Within SevenNet-l3i5 (machine-learned potential), Cu₅Co₃ [P6̄m2, #187] is found to have a bulk modulus B of 164 GPa.

Mn₂ZnCoGe₂ [P6̄m2, #187] was studied in PET-OMat-S (machine-learned potential) (remark: without LO-TO splitting), where its highest phonon wavenumber at q = 0 (without LO–TO splitting) equals 259 1/cm.

Within DFT (PBEsol), fcc Ni is found to have an average volume per atom of 10.4 Å³ per atom. Experiment gives it a volume of 10.94 Å³/atom (293 K, diffraction).

Within PBE+D3(BJ), WMoS₂Te₂ [P6̄m2, #187] is found to have a cell parameter a of 3.316 Å, a lattice parameter c of 12.87 Å, a theoretical density of 8.120 g/cm^3, an avg. NN distance r_NN of 2.571 Å, a minimum first-shell coordination distance d_min of W of 2.702 Å and a maximum first-shell bond length around tungsten of 2.702 Å.

Zr₃Si₃N₈ [R3̄m, #166] (ε_[112̄0] = +0.5%, uniaxial) was studied in DFT (PBEsol) (remark: doubtful), where its directionally averaged hole effective mass (harmonic mean) equals 0.625 m_0.

chalcopyrite CuGaSe₂ (+3% equibiaxial strain in (001)) was studied in WC, where its E(ε) − E(0) equals 9.236 meV atom⁻¹ and its average in-plane stress (σ_xx + σ_yy)/2 (tensile > 0) equals 2.157 GPa.

Within DFT-LDA, InF3 [Pm-3m] (-3.6% biaxial strain in the (001) plane) is found to have an average volume per atom of 15.9 Å³ per atom. Experimentally, unstrained InF3 (R-3c) has a volume of 15.19 Å³/atom (diffraction).

Within PET-MAD-S 1.6 (machine-learned potential), an isolated sheet of TaMoSe₄ (uniaxial ΔL/L_0 = +1.5% along the in-plane direction orthogonal to a shortest lattice vector) is found to have an E(ε) − E(0) of 1.926 meV atom⁻¹ and a uniaxial stress (tension positive) of 1.235 N/m.

Ta₄CN₃ [R3̄m, #166] (at 7.5 gigapascals) was studied in DFT (PBE), where its density of states N(E) averaged over approximately E_F ± 0.2 eV equals 0.352 states/eV per atom.

Cu₆AlGa [Pmm2, #25] (at 10 gigapascals) was studied in DFT (PBEsol), where its average volume per atom equals 11.3 Å³ per atom.

Mg2SnO3 [P-3m1] was studied in MACE-MPA-0 (machine-learned potential), where its ΔH_f equals -2.11 eV atom⁻¹.

Mn₆PbGeC₂ [P4/mmm, #123] was studied in DFT (PBE), where its theoretical density equals 8.993 g/cm^3, its avg. NN distance r_NN equals 2.090 Å, its cell parameter a equals 3.858 Å, its lattice parameter c equals 7.857 Å and its mean distance d_avg of the 12 nearest atoms from the Pb site equals 2.841 Å.

Within PET-OMat-S (machine-learned potential), Pb₆S₃SeTe₂ [P2/m, #10] (-1.5% equibiaxial strain in (001)) is found to have an average volume per atom of 30.0 Å³ per atom.

CdGe₂SnO₅ [P3m1, #156] (at the lattice parameters of ZnGe₂SnO₅) was studied in HSE06 hybrid DFT, where its theoretical energy gap equals 0.00 eV.

alpha-CsSnI₃ was studied in r2SCAN meta-GGA, where its theoretical density equals 4.316 g/cm^3, its avg. NN distance r_NN equals 3.380 Å, its cell parameter a equals 6.243 Å and its mean distance d_avg of the 12 nearest atoms from the Cs site equals 4.414 Å. When it is measured, a = 6.219 Å (α, cubic perovskite, high-temperature phase, stable above 426 K).

Within DFT (PBEsol), hP12-WB2 [P63/mmc] is found to have a ΔH_f of -0.38 eV atom⁻¹.

In₃GaSb₄ [P3m1, #156] was studied in DFT (PBE), where its theoretical energy gap equals 0.00 eV.

W₃MoS₈ [Imm2, #44] (+0.75% equibiaxial strain in (010)) was studied in DFT-LDA (remark: doubtful), where its effective mass of electrons equals 0.57 m_0.

Fe₃Ir₃AsP₂ [Pm, #6] was studied in MACE-MPA-0 (machine-learned potential), where its bulk modulus B equals 204 GPa.

Within r2SCAN meta-GGA, zinc-blende AlAs [F4̄3m, #216] (+2.25% equibiaxial strain in (001)) is found to have an average volume per atom of 23.5 Å³ per atom. Experiment gives unstrained AlAs (F-43m) a volume of 22.67 Å³/atom (diffraction).

Within DFT (PBEsol), RbZn4As3 [P4/mmm] (-1.6% uniaxial strain along [110]) is found to have a mean lateral strain ε_lat of 0.623 %.

Mg₂TiSn₃O₁₀ [Cm, #8] (+2.25% equibiaxial strain in (001)) was studied in DFT-LDA (remark: doubtful), where its directionally averaged hole effective mass (harmonic mean) equals 2.518 m_0 and its E(ε) − E(0) equals 11.84 meV atom⁻¹.

NaFeHf₂O₆ [Amm2, #38] was studied in HSE06 hybrid DFT (remark: not the ground state), where its maximum local spin moment equals 4.133 μ_B.

Within DFT (PBE), spinel Ge₃N₄ is found to have a ΔH_f of 0.07 eV atom⁻¹. As measured, Ge3N4 (phase not stated) has a formation enthalpy of -15.7 kcal/mol (298 K).